Formula & Space group & System & Method & Cell volume per atom [Å³/atom] & expt. \\
\hline
zinc-blende CdS & F-43m & - & PBE & 26.1 & volume 24.81 Å³/atom (diffraction) \\
PtMg2 & Fm-3m, No. 225 & - & PBEsol & 20.1 & - \\
SbAl & I41/amd, No. 141 & - & PBEsol & 22.4 & SbAl (F-43m): volume 28.86 Å³/atom (diffraction) \\
C15 HfZn2 & Fd-3m, No. 227 & - & rev-vdW-DF2 & 15.9 & volume 16.34 Å³/atom (diffraction) \\
YScInN3 & Cmmm, No. 65 & - & PET-OMat-S (machine-learned potential) & 13.2 & - \\
Pb2SSe & P-1 & - & PET-OMAD-S (machine-learned potential) & 27.1 & - \\
Cu5NiSn2 & Pmm2, No. 25 & -1.2% [001] uniaxial strain & LDA & 13.2 & - \\
Ge3Si & P3m1 & - & PBEsol & 22.3 & - \\
orthorhombic CsPbBr3 & Pnma, No. 62 & +1.2% (001) biaxial strain & PBE & 40.9 & unstrained CsPbBr3 (Pnma): volume 39.66 Å³/atom (293 K, diffraction) \\
CdSnO3 & C2/m & -3% biaxial strain in the (010) plane & PBE & 14.0 & - \\
CuH4NiO4 & P-1, No. 2 & - & rVV10 & 8.1 & - \\
ordered Hf1.5Zr0.5N & Amm2, No. 38 & - & PBEsol & 15.2 & - \\
AuBiTe2O8 & P2, No. 3 & - & PBEsol & 15.2 & - \\
NiAgIn3 & P3m1 & - & PET-MAD-S 1.6 (machine-learned potential) & 19.8 & - \\
SnSiGe2O8 & P-1, No. 2 & - & r2SCAN & 9.6 & - \\
RbF & F-43m, No. 216 & - & r2SCAN & 29.6 & RbF (Fm-3m): volume 22.43 Å³/atom (diffraction) \\
Ge3C & P-3m1, No. 164 & - & LDA & 17.3 & - \\
Ti4PtSi3 & Pm & +1.5% uniaxial strain along [001] & SevenNet-l3i5 (machine-learned potential) & 15.8 & - \\
LaYOsMg & F-43m & - & PET-MAD-S 1.6 (machine-learned potential) & 23.5 & - \\
ordered In0.5Ga0.5P & P3m1, No. 156 & +0.8% (0001) biaxial strain & PBEsol & 23.0 & - \\
Cs2CdPbBr6 & Fm-3m, No. 225 & -1% (001) biaxial strain & PBEsol & 35.9 & - \\
NiCu2Al & F-43m, No. 216 & - & LAK & 12.2 & - \\
rock-salt YN & Fm-3m & - & rev-vdW-DF2 & 14.6 & volume 14.65 Å³/atom (diffraction) \\
FePd6Au & P4/mmm, No. 123 & +1% (110) biaxial strain & MACE-MPA-0 (machine-learned potential) & 15.6 & - \\